At the r²SCAN level, O3 Ta2 (space group P4/m, No. 83) shows a shear modulus μ of 109 GPa and an E-modulus of 284 GPa.
At the r²SCAN level, Cu3 Ni3 Pd2 (space group R-3m, No. 166) shows a heat of formation of 0.01 eV/atom.
At the r2SCAN+rVV10 level, Th3P4-type Th₃As₄ shows a net spin moment of 0.00 μB per atom.
At the r2SCAN+rVV10 level, O1 Sn1 Zn1 (space group P1, No. 1) shows a heat of formation of -1.06 eV/atom.
According to r²SCAN, Ni1 Pd2 (101) (space group Immm, No. 71) has a surface energy of 1.55 J/m².
At the r²SCAN level, Cu1 Ge1 In2 O6 (space group Pnma, No. 62) shows a V/N of 13.0 Å³/atom.
At the r²SCAN level, Hf1 S5 Sn1 Sr1 (space group P2₁/m, No. 11) shows a V/N of 23.9 Å³/atom.
According to r2SCAN+rVV10, Ge1 Os1 Ta1 Tc1 (space group F-43m, No. 216) has a V/N of 14.8 Å³/atom.
According to r2SCAN+U, F1 Li1 O4 V4 (space group I4/m, No. 87) has a calculated E_gap of 1.99 eV.
At the r²SCAN level, Fe3 Rh2 (space group R-3m, No. 166) shows a shear modulus μ of 93 GPa and an E-modulus of 241 GPa.
At the r²SCAN level, B1 Fe24 P11 (space group P-62m, No. 189) shows a bulk modulus B of 220 GPa.
At the r²SCAN level, Al2 O6 Sc1 Y1 (space group Pmc2₁, No. 26) shows a shear modulus μ of 125 GPa and an E-modulus of 316 GPa.
According to r²SCAN, F1 O4 Sr2 V1 (space group Pbcm, No. 57) has a heat of formation of -3.28 eV/atom.
According to HSE, Cl2 Pb1 (space group Fm-3m, No. 225) has a calculated smallest direct gap of 5.07 eV and a calculated electronic band gap E_g with SOC included of 3.58 eV. Experimentally, Cl2 Pb1 (Pnma) has a band gap of 4.86 eV (probably a direct gap, at an unstated temperature, from optical spectra, on microcrystals embedded in NaCl). Experimentally, Cl2 Pb1 (orthorhombic, Pnma) has a band gap of 4.86 eV (5 K, from n=1 and n=2 excitons, assumed hydrogenic, exciton series).
According to GGA-PBEsol, B2 Co1 Fe1 Ni2 (space group P-42m, No. 111) has a mass density of 8.26 g cm⁻³, a signed distance to the hull of all other phases (positive above) of 32 meV per atom and a Fermi-level density of states of 0.73 per eV per atom.
At the r2SCAN+rVV10 level, S5 Sc2 (space group C2, No. 5) shows a V/N of 23.4 Å³/atom.
According to r2SCAN+rVV10, FeSc2TaS6 (space group P21/m) has a mass density of 4.41 g cm⁻³, a signed distance to the hull of all other phases (positive above) of 63 meV per atom, a cohesive energy E_c of 5.55 eV/atom and a Fermi-level density of states of 0.13 per eV per atom.
At the r²SCAN level, Fe6 Ge1 Si1 (space group P4/mmm, No. 123) shows a V/N of 11.6 Å³/atom.
According to r2SCANh, orthorhombic Ga2Se3 (space group Imm2) has a calculated E_gap of 1.66 eV. Experimentally, Ga2Se3 (phase not stated) has a band gap of 1.9 eV.
At the r2SCAN+rVV10 level, tetradymite-type Bi₂Te₂Se (space group R-3m, No. 166) shows a net spin moment of 0.00 μB per atom.
According to r2SCAN+rVV10, B1 N1 O4 (space group P2₁/c, No. 14) has a mass density of 2.09 g cm⁻³, a signed distance to the hull of all other phases (positive above) of 44 meV per atom and a cohesive energy E_c of 4.90 eV/atom.
According to r²SCAN, Nb1 O4 Si1 (space group C2, No. 5) has a net spin moment of 0.00 μB per atom.
At the r2SCAN+U level, Ag2 Hf1 O5 V1 (space group Pna2₁, No. 33) shows a V/N of 15.2 Å³/atom.
At the r²SCAN level, B2 Fe5 P1 (102) (space group I4/mcm, No. 140) shows a surface energy of 2.11 J/m².